tetragonal PbAl2HfO6 (space group P4/mmm) by WC → calculated E_g (direct) 2.913 eV
tetragonal NaLaTi2O6 (space group P4/mmm) by GW (G₀W₀@PBEsol) → calculated E_g (direct) 3.803 eV
NaCl-type TlBr by GGA-PBE → calculated E_g (direct) 2.302 eV; vs experimental value: TlBr (Pm-3m): smallest direct gap 3.02 eV
tetragonal ordered Hf0.5Ti0.5O2 (space group P-4m2), using the HfZrO4 cell parameters by GGA-PBEsol → calculated E_g (direct) 2.215 eV
HgTaSeS2, isolated sheet by GGA-PBE → calculated E_g (direct) 1.691 eV
tetragonal ordered Ge0.25Si0.75O2 (space group P-4m2) by HSE06@PBE → calculated E_g (direct) 6.781 eV
orthorhombic CsPbF3 (space group Amm2) by GGA-PBEsol → calculated E_g (direct) 2.982 eV
orthorhombic B2Al3P2As3 (space group Imm2) by revTPSS → calculated E_g (direct) 0.491 eV
rhombohedral ordered Mg0.5Zn0.5O (space group R-3m) by HSE06@PBE → calculated E_g (direct) 4.843 eV; vs experimental value: Mg0.5Zn0.5O (alloy, P63mc): band gap 4.5 eV (film)
low clinoenstatite MgSiO3, +2.4% [100] uniaxial strain by GGA-PBEsol → calculated E_g (direct) 4.558 eV; vs experimental value: unstrained MgSiO3 (enstatite, Pbca): band gap 8.8 eV (300 K, normal-incidence specular reflectance)
hexagonal RbScO2 (space group P63/mmc), biaxial ε_∥ = -4.5%, (0001) plane by HSEsol → calculated E_g (direct) 5.514 eV
rhombohedral LaGaO3 (space group R-3c), +1.5% biaxial strain in the (0001) plane by GGA-PBEsol → calculated E_g (direct) 3.480 eV; vs experimental value: unstrained LaGaO3 (Pnma): band gap 4.4 eV
rock-salt AlN by HSE → calculated E_g (direct) 7.204 eV; vs experimental value: AlN (F-43m): smallest direct gap 5.93 eV (film, spectroscopic ellipsometry)
Ti3SiO8 (space group P2/m), -3.6% biaxial strain in the (001) plane by GW (G₀W₀@PBE) → calculated E_g (direct) 3.389 eV
monoclinic ordered In0.5Al1.5O3 (space group Cm), biaxial ε_∥ = -1.6%, (001) plane by r²SCAN → calculated E_g (direct) 4.208 eV
trigonal In2GaP2As (space group P3m1) by PBE0 → calculated E_g (direct) 1.290 eV